TASK gives Mg2CdZnTe4 [P-4m2] (+1% biaxial strain in the (110) plane) a calculated smallest direct gap of 2.847 eV.
HSE06 hybrid DFT predicts that RbPSe3 [Immm] (lattice parameters set to RbPS3 values) has a calculated smallest direct gap of 1.240 eV.
evGW@r2SCAN gives AgHfPO5 [C2/c] a calculated smallest direct gap of 5.868 eV.
DFT-LDA predicts that TiSiC2 [Pmn21] has a calculated smallest direct gap of 1.120 eV.
HSE06+D3(BJ) gives trigonal Se [P3121] (+1.6% biaxial strain in the (11-20) plane, other dimensions held) a calculated smallest direct gap of 1.678 eV. Experiment gives unstrained Se (P3221) a smallest direct gap of 1.95 eV (at an unstated temperature).
DD-RSH-CAM gives the scandium aluminum nitride ScAl5N6 [P31m] a calculated smallest direct gap of 5.948 eV.
PBEsol+D3(BJ) predicts that Li3AlGa2O6 [C2/m] has a calculated smallest direct gap of 4.710 eV.
HSE12s predicts that rhombohedral LaGaO3 [R-3c] (+1.2% biaxial strain in the (0001) plane) has a calculated smallest direct gap of 5.691 eV. Experiment gives unstrained LaGaO3 (orthorhombic perovskite, Pnma) a band gap of 4.4 eV.
r2SCAN+SOC predicts that GaBNAs [Pmc21] (lattice parameters set to GaBNP values) has a calculated smallest direct gap of 0.435 eV.
DD-r2SCANH gives CdBe2S2Se [Imm2] (-1.6% uniaxial strain along [100]) a calculated smallest direct gap of 2.989 eV.
HSE06 hybrid DFT gives ordered Sr2SnTe0.5Se2.5 [C2/m] (lattice parameters set to Ca4Sn2TeSe5 values) a calculated smallest direct gap of 1.728 eV.
DD-r2SCANH predicts that aluminium monoxide [Imm2] has a calculated smallest direct gap of 4.118 eV.
GW (G₀W₀@HSE06) predicts that the zinc aluminum hafnium oxide ZnAl2HfO6 [R3] has a calculated smallest direct gap of 6.925 eV.
HSE06 hybrid DFT gives ordered Hf0.5Zr0.5O2 [Pmmn] a calculated smallest direct gap of 5.905 eV.
GW (G₀W₀@LDA) gives rocksalt sodium chloride [Fm-3m] (+2.4% (110) biaxial strain, out-of-plane dimension fixed) a calculated smallest direct gap of 7.868 eV. Experiment gives unstrained NaCl (Fm-3m) a band gap of 8.81 eV.
r2SCAN0 gives CsRbAuBr [F-43m] (on the lattice of CsRbAuI) a calculated smallest direct gap of 4.788 eV.